First-principles data

crystal; space group; functional; remark; energy of formation [eV per atom]; observed
Ga3In2P3As2; Cm; LDA; doubtful: it includes the strain energy of another functional's geometry; -0.27; -
ZrMg4Ca; P-6m2; MACE-MPA-0 (machine-learned potential); -; 0.04; -
Nb2W2S3Se5; P3m1; SevenNet-l3i5 (machine-learned potential); doubtful: it includes the strain energy of another functional's geometry; -0.74; -
Ru4N3; I4/mmm; PBEsol; -; 0.52; -
NbTiN2; P4/mmm; SevenNet-0 (machine-learned potential); -; -1.36; -
hafnium titanate; P-4m2; r2SCAN; -; -3.50; HfTiO4 (orthorhombic alpha-PbO2 type, disordered, Pbcn): formation enthalpy = -2034 kJ/mol (powder, 298 K, oxide-melt solution calorimetry with tabulated oxide enthalpies)
InPt5Si; P4/mmm; SevenNet-l3i5 (machine-learned potential); -; -0.55; -
Zn2CdMgO4; Pm; optB88-vdW; -; -1.99; -
δ3-molybdenum mononitride; -; optB88-vdW; doubtful: it includes the strain energy of another functional's geometry; -0.80; MoN (phase not stated): formation enthalpy = -17 kcal/mol, or -0.369 eV/atom
MnFe4SiP2; I4/mcm; PBE; -; -0.31; -
NiRuCo; P3m1; PBEsol; -; 0.16; -
Ca2GaPb; Amm2; rev-vdW-DF2; -; -0.51; -
Hf5SnN8; F-43m; PET-OMat-S (machine-learned potential); -; -1.42; -
TaNaSeS; P-6m2; PBE; doubtful: it includes the strain energy of another functional's geometry; -1.04; -
BiSbTe3; C2/m; r2SCAN+rVV10; doubtful: it includes the strain energy of another functional's geometry; -0.13; -
B3NPAs; P3m1; PBEsol; doubtful: it includes the strain energy of another functional's geometry; -0.10; -
SnVS4; P3m1; PET-OMat-S+D3(BJ) (machine-learned potential); -; -0.65; -
AuBS2; I-42d; PBE+D3(BJ); doubtful: it includes the strain energy of another functional's geometry; -0.16; -
CaAl2HfO6; P4/mmm; PBEsol; doubtful: it includes the strain energy of another functional's geometry; -3.05; -
In8P7As; R3; PBEsol; -; -0.10; -
Nb2SrBaO6; Fm-3m; WC; doubtful: it includes the strain energy of another functional's geometry; -3.09; -
NaClF2; R-3m; PBEsol; -; -1.54; -
Al5NbTi2; Pmm2; r2SCAN; doubtful: it includes the strain energy of another functional's geometry; -0.44; -
Sc2FeSe4; Fd-3m; PBEsol; doubtful: it includes the strain energy of another functional's geometry; -1.16; -